Calculated properties

[HSE06 hybrid DFT] LaC8 (space group P6/mmm): calculated band gap = 0.00 eV
[DFT (PBEsol)] monoclinic Mg₂La₃In₄(010) surface (space group C2/m), 9.9 Å film: calculated band gap = 0.00 eV
[r2SCAN+SOC] rhombohedral Pd₃AuSn₂Sb₆(0001) surface (space group R-3), 7.5 Å film: calculated band gap = 0.00 eV
[HSE06 hybrid DFT] LiBa2CuP2 (space group P-6m2), (11-20) surface, 8.6 Å film: calculated band gap = 1.43 eV
[HSE06 hybrid DFT] ilmenite ZnSnO₃(11-20) surface, 8.0 Å film: calculated band gap = 3.12 eV [experimental value: bulk ZnSnO3 (R-3): optical gap 3.7 eV (at an unstated temperature, by optical absorption)]
[r2SCAN meta-GGA] PtAu5Cu6 (space group Immm), (001) surface, 17.7 Å film: calculated band gap = 0.00 eV
[optPBE-vdW] orthorhombic Mg₃Au₂Zn₂ (space group Cmmm): calculated band gap = 0.00 eV
[MS-B86bl] cubic Rb₂AgRhCl₆(110) surface (space group Fm-3m), 7.0 Å film: calculated band gap = 1.09 eV
[HSE06 hybrid DFT] tetragonal CoPtNi₂(100) surface (space group I4/mmm), 7.2 Å film: calculated band gap = 0.00 eV
[vdW-DF] LaAuAs (space group P63/mmc): calculated band gap = 0.00 eV
[HSE06 hybrid DFT] orthorhombic NbWMo₄(100) surface (space group Cmm2), 4.7 Å film: calculated band gap = 0.00 eV
[rMS-RPBEl] monoclinic RbGaP(010) surface (space group C2/m), 5.9 Å film: calculated band gap = 0.40 eV
[DFT (PBEsol)] rhombohedral Y₅Sc₃As₂P₆ (space group R-3m): calculated band gap = 0.00 eV
[DFT (PBEsol)] Al3GaSe3S2 (space group Cm): calculated band gap = 0.00 eV
[r2SCAN meta-GGA] monoclinic YAgS₂(100) surface (space group C2), 6.6 Å film: calculated band gap = 2.61 eV
[HSE06 hybrid DFT] Cd3HgSeTe3 (space group Cm), (010) surface, 6.8 Å film: calculated band gap = 1.94 eV
[HISS] monoclinic KTcO₃(001) surface (space group P2₁/m), 6.5 Å film: calculated band gap = 3.62 eV
[sX-LDA] trigonal SrMgZnSb₂O₈ (space group P3): calculated band gap = 3.63 eV
[HSE06 hybrid DFT] hexagonal Ca₃Pt₂In₃(10-10) surface (space group P-62m), 6.4 Å film: calculated band gap = 0.00 eV
[HSE06 hybrid DFT] rhombohedral ordered Si₀.₁₂₅Ge₀.₈₇₅N₂ (space group R-3): calculated band gap = 4.25 eV
[SCAN+rVV10] tetragonal MnFe₂Ni₃ (space group P4/mmm): calculated band gap = 0.00 eV
[DFT (PBEsol)] tetragonal ZrTaC₂(101) surface (space group P4/nmm), 9.1 Å film: calculated band gap = 0.00 eV
[HSE06 hybrid DFT] tetragonal MgLaPd₂Zn(100) surface (space group I-4m2), 8.0 Å film: calculated band gap = 0.00 eV
[MS2] tetragonal Cs₂MgBr₂Cl₂ (space group I4/mmm): calculated band gap = 4.92 eV
[HSE06 hybrid DFT] Zr5S2 (space group C2/c), (001) surface, 12.7 Å film: calculated band gap = 0.00 eV
[mBEEF] monoclinic PdGeS₂Te (space group C2/m): calculated band gap = 1.26 eV
[GW (G₀W₀@HSE06)] hexagonal MoSeTe (space group P6₃mc), 2D form, 2 layers: calculated band gap = 1.25 eV
[HSE06 hybrid DFT] hexagonal Mg₃Ru₂PtSn₃(10-10) surface (space group P-62m), 12.9 Å film: calculated band gap = 0.00 eV
[HSE06+D3(BJ)] tetragonal MnFeS₂ (space group P-4m2), 2D form, 2 layers: calculated band gap = 0.00 eV
[HISS+SOC] In4GaP4As (space group I-4m2), (100) surface, 4.1 Å film: calculated band gap = 2.26 eV
[HSE06 hybrid DFT] cubic LaYAg₂(110) surface (space group Fm-3m), 10.4 Å film: calculated band gap = 0.00 eV
[DFT-LDA] tetragonal CaAg₂GeSi(100) surface (space group I4mm), 8.5 Å film: calculated band gap = 0.00 eV